First-principles data

r²SCAN gives LaYSeS (space group R3m) a resistivity from phonons at 300 K (in the basal plane) of 26.67 μΩ cm, a resistivity from phonons at 300 K (along c) of 73.57 μΩ cm, an electron-phonon coupling constant λ of 0.348 and an electrons' mean free path at 300 K of 7.153 nm. r²SCAN predicts that orthorhombic BaMg2SeS2 (space group Immm, No. 71) (uniaxially strained by -3% along [001]) has a static dielectric constant of 16. HSE06 gives tetragonal Na2AlH5 (sodium aluminum hydride) (space group P4/mmm, No. 123) a volume of 12 Å³ per atom. PET-OMat-S (machine-learned potential) predicts that monoclinic LaAuS2 (lanthanum gold sulfide) (space group P21/m, No. 11) (uniaxially strained by +2.4% along [100]) (remark: doubtful) has an energy relative to the unstrained cell of 2.273 meV/atom and a uniaxial stress, positive in tension of 0.958 GPa. r²SCAN predicts that orthorhombic GaAl2As3 (gallium aluminum arsenide) (space group Immm, No. 71) has a lattice constant a of 3.750 Å, a lattice constant b of 5.255 Å, a lattice constant c of 11.27 Å, a density of 5.211 g/cm³ and a mean distance to the nearest neighbour of 2.623 Å. MACE-MPA-0 (machine-learned potential) gives LiZnPS4 (space group I-4) a volume of 22 Å³ per atom. Measurements on LiZnPS4 (I-4) find a volume of 20.96 Å³/atom (diffraction). r²SCAN gives full-Heusler Co2MnGa (uniaxially strained by +1.6% along [110]) a magnetic moment of 1.1 μB per atom. When unstrained Co2MnGa (L21, Fm-3m) is measured, the saturation moment per atom is 1.01 μB (spontaneous magnetisation at 4.2 or 5 K). HSE06 predicts that trigonal Ir-Ag-Cu-Al compound IrAg2CuAl4 (space group P3m1, No. 156) (uniaxially strained by -0.8% along [11-20]) has a theoretical band gap of 0.0 eV. r²SCAN gives monoclinic Cu2CdSiSSe3 (space group Cm, No. 8) (uniaxially strained by +0.8% along [100]) a lowest optical phonon at the zone centre (negative if imaginary) of 49.79 cm⁻¹. PET-MAD-S 1.6 (machine-learned potential) gives tetragonal In2GaAl2N5 (indium gallium aluminum nitride) (space group I-4m2, No. 119) a shear modulus (Hill average) of 88.99 GPa, a Young's modulus (Hill average) of 228.1 GPa, an elastic constant C11 of 323.9 GPa, an elastic constant C12 of 56.15 GPa, an elastic constant C13 of 140.7 GPa and an elastic constant C33 of 241.7 GPa. optB88-vdW predicts that orthorhombic BaSrCa2I8 (barium strontium calcium iodide) (space group Immm, No. 71) has an electron effective mass of 0.45 electron masses. r²SCAN gives Ba2Ag2SnAs (space group P-6m2) a phonon-limited resistivity at 300 K of 52 μΩ cm. r²SCAN predicts that chalcopyrite magnesium silicon arsenide (space group I-42d, No. 122) (biaxial ε∥ = -2%, (110) plane) has a volume of 23 Å³ per atom. N12 gives tetragonal SrPdGe3 (strontium palladium germanide) (space group I4mm, No. 107) a formation energy of -0.5 eV per atom. DD-RSH-CAM gives 4H-tin disulfide (biaxial ε∥ = +4.5%, (0001) plane) a theoretical band gap of 1.9 eV. In experiments on unstrained SnS2 (4-layer polytype, P63mc), the band gap is 2.22 eV (optical absorption). r²SCAN gives cubic AgInC4N4 (space group P-43m, No. 215) an electron effective mass of 2.58 electron masses.